Calculated properties

Compound; Symmetry; System; Theory; Remark; Result; experiment
rhombohedral Au1 Ba2 N1; R3m; (112̄0)-oriented surface, thickness t = 6.0 Å; GGA-PBEsol; -; ionization potential 2.52 eV; -
MgAcReO6; P312; neutral Re interstitial, 27-atom cell, from the pure elements; r²SCAN; -; defect formation energy 1.53 eV; -
hexagonal Au1 Bi1 La1; P6₃/mmc; neutral gold monovacancy, simulation box of 36 atoms; r²SCAN; doubtful; "net spin moment of the cell 0.333 μB; largest spin moment on one atom 0.032 μB"; -
tetragonal Ge1 K2 Mg1 S4; I4̄2m; (100)-oriented surface, thickness t = 3.8 Å; HSE06; -; electron affinity 2.73 eV; -
Ba2As; I4/mmm; -; r²SCAN; -; energy of formation -1.06 eV per atom; -
orthorhombic Co1 P1 Ti1; Pnma; (001)-oriented surface, thickness t = 13.5 Å; r²SCAN+rVV10; -; work function 3.80 eV; -
WC-type HfS; P-6m2; (11-20) surface, 11.7 Å film; HSE06; -; work function 3.50 eV; -
hexagonal As1 Cs1 Zn1; P6₃/mmc; neutral fluorine in an interstitial position, pure-element reservoirs, 24-atom supercell; LDA; doubtful: it includes the strain energy of another functional's geometry; defect formation energy -3.98 eV; -
A15 Mo₃Sn; -; magnesium at the molybdenum position, 1-in-24 replacement; GGA-PBEsol; -; density of states within about 0.4 eV of the Fermi level 0.571 states/eV per atom; -
tetragonal Hf1 Rh4 Si1 Zn2; P4/mmm; germanium at the silicon position, 1-in-4 replacement; HSE06; -; density of states within about 0.4 eV of the Fermi level 0.183 states/eV per atom; -
tetragonal As2 Ga1 Pd7 Te2; I4/mmm; -; r²SCAN+SOC; -; density of states within about 0.4 eV of the Fermi level 0.325 states/eV per atom; -
Bi2Fe4O9; Pbam; S substituting for O (site 3 of 4), 1 in 18; PBEsol+DMFT; not the ground state; "largest lasting moment of a d shell in the paramagnet 4.726 μB; largest instantaneous moment of a d shell 4.751 μB"; -
orthorhombic Co1 Ge1 Pt1 Si1; Pmc2₁; nickel at the cobalt position, 1-in-8 replacement; r²SCAN; -; density of states within about 0.4 eV of the Fermi level 0.245 states/eV per atom; -
monoclinic Co1 In2 Te4; C2; -; HSE06; -; net moment 0.43 μB per atom; -
tetragonal Au3 Mg2 Ti1; P4/mmm; (110)-oriented surface, thickness t = 8.9 Å; vdW-DF-C09; -; work function 3.94 eV; -
monoclinic Ba1 Se3; Pc; neutral selenium monovacancy (site 2 of 3), selenium-rich, 32 atoms/cell; r²SCAN; doubtful: it relaxed to a cell whose proportions differ from the given one's by over 8%; defect formation energy 0.63 eV; -
Pd2AuCuSn4; -; (10-10) film, about 11 Å thick, with Sb for the outermost Sn; HISS+SOC; -; computed band gap 0.00 eV; -
orthorhombic As1 Hf1 Mg1 Pt2 Sb1; Fdd2; -; PET-OMAD-S (machine-learned potential); -; "shear modulus (Hill average) 40.69 GPa; Young's modulus (Hill average) 109.3 GPa; highest zone-centre vibration of the computed cell 264.2 cm⁻¹; energy of mixing from MgHfPt2Sb2 and MgHfPt2As2 in the I-42d structure 11.70 meV/atom; Poisson's ratio (Hill average) 0.344; longitudinal speed of sound in a polycrystal 3.954 km/s"; -
MgLa4N; P-1; -; GGA-PBEsol; -; density of states within about 0.4 eV of the Fermi level 1.017 states/eV per atom; -
monoclinic Ba1 Ni3 P2; C2/m; (100)-oriented surface, thickness t = 19.8 Å; r²SCAN+rVV10; -; work function 3.35 eV; -
monoclinic Al2 In3 P3 Sb2; Cm; -; vdW-DF2; doubtful: it includes the strain energy of another functional's geometry; energy of formation -0.28 eV per atom; -
O1 Rb2; -; slab model of the (101̄0) surface, t ≈ 14 Å, outermost Rb atoms replaced with Cs; GGA-PBEsol; -; electron affinity 1.62 eV; -
trigonal Co2 Ni1 Pd1; P3m1; copper at the palladium position (next to 3 Co and 9 Pd), dopant: Cu, 25%; r²SCAN; doubtful: the average over energy may be far from the value at the Fermi level itself, and can even change the other way; density of states within about 0.4 eV of the Fermi level 0.864 states/eV per atom; -
tetragonal Mn1 Sn1 Te4 Tl2; I4̄2m; neutral tellurium on the tin site, simulation box of 32 atoms; GGA-PBEsol; not the ground state; computed gap between filled and empty levels 0.000 eV; -
Ca5Pd4Ag; P4/mmm; -; PET-OMAD-S (machine-learned potential); -; volume 21.5 Å³ per atom; -
tetragonal Co2 Er1 Si2; I4/mmm; -; r²SCAN; -; "density of states within about 0.4 eV of the Fermi level 0.629 states/eV per atom; spin polarisation near the Fermi level -23.99 %; largest spin moment on one atom 2.913 μB"; -
triclinic B1 Ni3; P1; cobalt at the nickel position (next to 3 B and 10 Ni), 1-in-24 replacement; HSE06; doubtful: the cells may differ in a second way, such as a distortion that only some of them made, so their differences needn't come from the stated change; "density of states within about 0.4 eV of the Fermi level 0.323 states/eV per atom; spin polarisation near the Fermi level -8.83 %; net spin moment of the cell 9.696 μB; largest spin moment on one atom 2.013 μB"; -
tetragonal Au1 Ge1 La2; P4/mmm; neutral germanium monovacancy, pure-element reservoirs, 32-atom supercell; BLYP; doubtful: it includes the strain energy of another functional's geometry; defect formation energy 0.54 eV; -
inverse trirutile Cr₂TeO₆; -; -; SevenNet-l3i5 (machine-learned potential); -; volume 10.9 Å³ per atom; volume = 10.35 Å³/atom (diffraction)
orthorhombic Ag4 Bi1 In2 Sb1; Amm2; -; HSE06; doubtful: it includes the strain energy of another functional's geometry; energy of formation 0.04 eV per atom; -
monoclinic As2 Pd7 Sb2 Zn1; C2/m; -; HSE06; -; density of states within about 0.4 eV of the Fermi level 0.345 states/eV per atom; -
SnB4O7; Pmn21; Zn substituting for B (site 1 of 2), 1 in 16; SevenNet-0 (machine-learned potential); -; substitution energy 3.61 eV; -